Calculated properties

In the lab, YAlO3 (perovskite, Pnma) shows a formation enthalpy of -1813.4 kJ/mol, or -3.7589 eV/atom (298 K). When cubic perovskite YAlO3 is calculated with r²SCAN, the formation energy is -3.5 eV per atom. We ran r²SCAN on CaCuAl4Ge2 in R-3m, rhombohedral and found that its formation energy is -0.4 eV per atom. Experiment gives Pd2In (Pnma) a formation enthalpy of -181.2 kJ/mol (powder, 320 K, liquid-tin solution calorimetry). When Pd2In in Fd-3m, cubic is calculated with MACE-MPA-0 (machine-learned potential), the formation energy is -0.2 eV per atom. Experiment gives MoSe2 (P63/mmc) a formation enthalpy of -234.4 kJ/mol (298 K, fluorine combustion calorimetry). When 3R-MoSe2 is calculated with HSE06 (remark: doubtful: it includes the strain energy of another functional's geometry), the formation energy is -0.7 eV per atom. We ran r²SCAN on RhSn2 in Fm-3m, cubic and found that its formation energy is -0.4 eV per atom. We ran HSE06 on Sc2CrS4 in C2/m, monoclinic and found that its formation energy is -1.8 eV per atom. When NbSn2 in I4/mmm is calculated with LDA (remark: doubtful: it includes the strain energy of another functional's geometry), the formation energy is -0.1 eV per atom. When CsIBr6 in R-3m, rhombohedral is calculated with r2SCAN+D3(BJ)-ATM, the formation energy is -0.8 eV per atom. When CsLi2LaI6 in R3 is calculated with PET-OMAD-S (machine-learned potential), the formation energy is -1.5 eV per atom. When Ba2ScLiO4 in P4/mmm is calculated with r²SCAN, the formation energy is -2.9 eV per atom. We ran r²SCAN on ordered Sn0.125Ge0.875 in R3, rhombohedral and found that its formation energy is 0.2 eV per atom. When Rb3SeO4F in P-43m, cubic is calculated with MS2 (remark: doubtful: it includes the strain energy of another functional's geometry), the formation energy is -1.7 eV per atom. We ran r²SCAN on Na3InP2 in Ibam, orthorhombic and found that its formation energy is -0.5 eV per atom. We ran LDA on YMgAl in P-62m (remark: doubtful: it includes the strain energy of another functional's geometry) and found that its formation energy is -0.2 eV per atom. We ran PBEsol on KAg2SbSe4 in I-42m, tetragonal and found that its formation energy is -0.3 eV per atom. When RbNaMg2As2 in P4mm is calculated with PET-OMat-S (machine-learned potential), the formation energy is -0.6 eV per atom. When Ti2Ru3AgAl2 in P4/mmm, tetragonal is calculated with r²SCAN, the formation energy is -0.7 eV per atom. When TiHf2 in Cmmm is calculated with PBEsol, the formation energy is 0.1 eV per atom. We ran r²SCAN on ZrCr2SiC4 in P3m1, trigonal and found that its formation energy is 0.2 eV per atom. We ran AM05 on Ga2Al3P2As3 in R3m, rhombohedral (remark: doubtful: it includes the strain energy of another functional's geometry) and found that its formation energy is -0.4 eV per atom. We ran HSE06+D3(BJ) on Hg3SbAs2P3 in P31m, trigonal and found that its formation energy is 0.1 eV per atom. We ran PET-OMat-S+D3(BJ) (machine-learned potential) on Hf2Sn3S4Se6 in P3m1, trigonal and found that its formation energy is -0.9 eV per atom. When BaSI in Immm, orthorhombic is calculated with rVV10, the formation energy is -1.9 eV per atom. When MgLuY in I4mm is calculated with HSE06, the formation energy is -0.1 eV per atom.